{"formula": "Mg₃HgTe₄", "sg": "P4̄3m", "xc": "G0W0 with spin-orbit coupling", "theoretical band gap Eg [eV]": 2.2}
{"formula": "ScAl₃N₄", "sg": "Cm", "xc": "DD-RSH-CAM", "theoretical band gap Eg [eV]": 5.6}
{"formula": "Ca₂Bi₂O₅", "sg": "P2₁/m", "xc": "HSE06", "theoretical band gap Eg [eV]": 3.2}
{"formula": "MgRhSb", "sg": "F-43m", "xc": "HSE06", "theoretical band gap Eg [eV]": 0.0}
{"formula": "MgHgO₂", "sg": "R3̄m", "xc": "HSE06", "theoretical band gap Eg [eV]": 1.1}
{"formula": "LiSr₄B₃N₆", "sg": "Im3̄m", "xc": "HSEsol", "theoretical band gap Eg [eV]": 3.2}
{"formula": "GaAlTe₂", "sg": "P6̄m2", "xc": "HSE06", "theoretical band gap Eg [eV]": 1.5}
{"formula": "CoGe₃S₈F₄₈", "sg": "C2/m", "xc": "HSE06", "theoretical band gap Eg [eV]": 2.8}
{"formula": "MgSiSb₂", "sg": "I4̄2d", "xc": "HSE06", "theoretical band gap Eg [eV]": 1.5}
{"formula": "Bi4Si3O12", "sg": "I-43d", "case": "start: r²SCAN", "xc": "GW (G0W0@r²SCAN)", "theoretical band gap Eg [eV]": 6.2, "observed": "optical gap = 4.35 eV (single crystal, transmission cut-off wavelength)"}
{"formula": "TaSi15B8P8", "sg": "C2", "xc": "r2SCAN", "theoretical band gap Eg [eV]": 0.1}
{"formula": "Be15MoS16", "sg": "I-42m", "xc": "HSE06", "theoretical band gap Eg [eV]": 1.2}
{"formula": "orthorhombic lanthanum scandate", "sg": "Pnma", "xc": "PBE0", "theoretical band gap Eg [eV]": 6.6, "observed": "band gap = 6.0 eV (onset of optical conductivity)"}
{"formula": "BaBi₂O₄", "sg": "C2/m", "xc": "evGW0", "theoretical band gap Eg [eV]": 4.7}
{"formula": "trigonal GST-147", "xc": "evGW0", "theoretical band gap Eg [eV]": 0.6, "observed": "GeSb4Te7 (amorphous): optical gap = 0.5 eV (film, optical transmission)"}
{"formula": "Pb₁₅VS₄₈", "sg": "P1", "xc": "HSE06", "theoretical band gap Eg [eV]": 0.6}
{"formula": "LuGa11Si36C36N12", "sg": "Cm", "xc": "HSE06", "theoretical band gap Eg [eV]": 3.5}
{"formula": "γ-lithium thiophosphate", "xc": "HSE06", "theoretical band gap Eg [eV]": 3.9}
{"formula": "InTeS", "sg": "P2₁/c", "xc": "HSE06", "theoretical band gap Eg [eV]": 1.1}
{"formula": "SrBiO2Cl", "sg": "Cmcm", "xc": "HSE06", "theoretical band gap Eg [eV]": 4.5, "observed": "band gap = 3.5 eV (powder)"}
{"formula": "Hf2InC MAX phase", "sg": "P63/mmc", "xc": "r2SCAN", "theoretical band gap Eg [eV]": 0.0, "observed": "band gap = 0 eV (211 MAX phase, a metal, no gap)"}
{"formula": "La7Ga16MoO36", "sg": "Cm", "xc": "HSE06", "theoretical band gap Eg [eV]": 2.5}
{"formula": "Hf₂Rh₃Cd", "sg": "P3̄m1", "xc": "r2SCAN", "theoretical band gap Eg [eV]": 0.0}
{"formula": "zinc gallate spinel", "xc": "r²SCAN+U+rVV10", "theoretical band gap Eg [eV]": 3.2}